formula  symmetry  system  theory  remark  result  observed
MgTiGeO5  Amm2, no. 38  +3% biaxial strain in the (100) plane  PET-OMat-S (machine-learned potential)  -  E_strained − E_unstrained 19.57 meV per atom; average in-plane stress (tensile positive) 8.755 GPa  -
HfNb3Si4  Pm, no. 6  -1.2% uniaxial strain along [100]  PBE  -  unit-cell parameter a 5.039 Å; b-axis lattice constant 3.781 Å; c 6.658 Å; ρ_calc 7.456 g/cm³; mean nearest-neighbour distance 2.523 Å; shortest Hf–neighbor distance in the first coordination shell 2.626 Å  -
ordered Sn0.25Si0.75O2  Immm, no. 71  -  rigid-ion Morse (force field)  without LO-TO splitting  maximum zone-center phonon frequency (no LO-TO splitting) 1051 cm⁻¹  -
SiO2  P6222  +2% biaxial strain in the (0001) plane  non-SCC DFTB (tight binding)  -  mean atomic volume 13.2 Å³/atom  unstrained SiO2 (P6222): volume = 13.23 Å³/atom (diffraction)
Sn2WCrS8  -  atomically thin sheet, +1.5% biaxial strain in its plane  PBEsol  doubtful: the average over energy may be far from the value at the Fermi level itself, and can even change the other way  electronic density of states near the Fermi level (within about 0.2 eV) 0.389 states/eV per atom  -
CsNiBF6  Imma  -  PBE+U  -  maximum spin magnetic moment on a single atom 1.840 Bohr magnetons  -
half-Heusler HfNiSi  -  +1.5% biaxial strain in the (001) plane  PBEsol  -  mh* (harmonic average over directions) 0.606 m0; E_strained − E_unstrained 6.773 meV per atom; average in-plane stress (tensile positive) 4.631 GPa  -
NaK3H4  Pmmm  -  r²SCAN  -  enthalpy of formation -0.26 eV atom⁻¹  -